Computed values

compound & symmetry & system & experimental value & functional & remark & result \\
\hline
SnPbZr2O6 & Pmm2 & +1.5% uniaxial strain along [010], other dimensions held & - & PBE & - & reciprocal of the direction-averaged inverse hole effective mass 0.614 m_0; E(ε) − E(0) 1.799 meV/atom; uniaxial stress (tension positive) 2.900 GPa \\
CaSrHfZrO6 & F-43m & - & - & PBEsol & - & ΔEf -3.3 eV per atom \\
ordered MoS1.5Se0.5 & P3m1 & -0.5% axial strain in the [1-100] direction & - & GFN1-xTB (tight binding) & doubtful: it relaxed to a cell whose proportions differ from the given one's by over 8% & V/N 18 Å3/atom \\
Co2PdPtSi4 & Pm & -2% axial strain in the [010] direction & - & PBEsol & doubtful: it includes the strain energy of another functional's geometry & E(ε) − E(0) 0.405 meV/atom \\
CHfHgO & P3m1 & - & - & mBJ & - & reciprocal of the direction-averaged inverse hole effective mass 1.394 m_0 \\
MoNb & Pm-3m & - & - & SevenNet-l3i5 (machine-learned potential) & - & G_Hill 41.56 GPa; polycrystalline Young's modulus (Hill) 117.3 GPa; C11 283.8 GPa; C12 187.8 GPa; C44 37.74 GPa; ν_VRH 0.411 \\
Ba2CuO6Te & I4/m & at the lattice parameters of Sr2CuTeO6 & - & SevenNet-0 (machine-learned potential) & - & C44 56.51 GPa; ν_VRH 0.340; vL (polycrystal) 5.384 km s⁻¹; S-wave velocity of the polycrystalline material 2.649 km s⁻¹; Debye temperature from elastic constants 376.1 K \\
RhRu & C2 & under an applied pressure of 4 GPa & - & r2SCAN & - & V/N 13 Å3/atom \\
CaFeOS & Cmc21 & -1% biaxial strain in the (001) plane & - & PBE & - & maximum distance from O to its first-shell neighbors 1.882 Å; out-of-plane strain normal to (001) 1.133 % \\
ordered Sc0.5Ga0.5N & R-3m & (0001) biaxial strain, ε = +0.5% & - & PET-OMat-S (machine-learned potential) & - & V/N 11 Å3/atom \\
gallium-I & - & - & - & PBEsol & - & density of states within about 0.2 eV of the Fermi energy 0.206 states/eV per atom \\
Al2Mg3O6 & R3m & (0001) biaxial strain, ε = +1.6% & - & r2SCAN+D4 & - & CBM effective mass 0.35 m_0 \\
BaSrPt2As2 & P-3m1 & - & - & PBE & - & density of states within about 0.2 eV of the Fermi energy 0.691 states/eV per atom \\
Sn2SeTe3 & P3m1 & on the lattice of Mo2SeTe3 & - & LDA & - & density of states within about 0.2 eV of the Fermi energy 0.620 states/eV per atom \\
MnFeTe2 & P-3m1 & -0.5% biaxial strain in the (0001) plane & - & MACE-MPA-0 (machine-learned potential) & - & V/N 21 Å3/atom \\
Sc2Ge2O5 & P-3m1 & - & - & PBEsol & doubtful: it includes the strain energy of another functional's geometry & ΔEf -2.2 eV per atom \\
calcium chloride (CaCl2) & - & 2D sheet, in-plane uniaxial ε = +1.5%, ⊥ shortest lattice translation & - & PBEsol & - & E(ε) − E(0) 0.792 meV/atom; σ2D (uniaxial, tensile positive) 0.363 N/m \\
SrGeCO & P3m1 & - & - & r2SCAN & - & ΔEf 0.1 eV per atom \\
In4GaBAs6 & Cm & - & - & PET-OMAD-S (machine-learned potential) & - & ΔEf -0.1 eV per atom \\
orthorhombic palladium disulfide & Pbca & - & volume 18.99 Å³/atom (diffraction) & optB88-vdW & - & V/N 20 Å3/atom \\
L12 Ir3Pa & - & - & volume 16.57 Å³/atom (diffraction) & PET-MAD-S 1.6 (machine-learned potential) & - & V/N 17 Å3/atom \\
ordered W0.5Mo0.5Co3 & P-6m2 & +2% axial strain in the [0001] direction & - & PET-OMat-S (machine-learned potential) & - & V/N 12 Å3/atom \\
rocksalt indium monotelluride & - & - & volume 29.22 Å³/atom (diffraction) & AM05 & - & V/N 30 Å3/atom \\
tungsten trisulfide (WS3) & P6/mmm & under an applied pressure of 4 GPa & - & PBEsol & - & density of states within about 0.4 eV of the Fermi energy 0.530 states/eV per atom \\
Co3Fe & Pmmm & - & - & r2SCAN & - & theoretical band-gap energy 0.0 eV \\
Fe2O9Se3 & P63/m & - & - & mBJ & not the ground state & theoretical band-gap energy 2.1 eV \\
Ge3Si3N8 & Cc & +1.2% biaxial strain in the (001) plane & - & PBE & doubtful & reciprocal of the direction-averaged inverse hole effective mass 1.335 m_0 \\
cubic barium zirconate & Pm-3m & - & smallest direct gap 5.3 eV (cubic perovskite, Gamma-Gamma) & GW (G0W0 from PBEsol) & - & theoretical lowest direct band-gap energy E_dir 4.944 eV \\
MoS6Sn2 & C2/m & - & - & rev-vdW-DF2 & - & V/N 21 Å3/atom \\
half-Heusler AuScSn & F-43m & under uniaxial strain of +3% in the [001] direction, other dimensions fixed & - & PBEsol & - & lowest q = 0 optical phonon frequency ν_opt (minus sign if imaginary) 149.2 cm⁻¹ \\
ordered TaAs0.5P0.5 & Imm2 & - & - & PET-OMAD-S (machine-learned potential) & - & configurational energy relative to the ordered P-6m2 structure containing 25% unlike pairs 22.51 meV/atom \\
PbSb & Fm-3m & at the lattice parameters of PbBi & - & PET-OMat-S (machine-learned potential) & without LO-TO splitting & highest-frequency Γ mode without LO–TO splitting 48 cm⁻¹ \\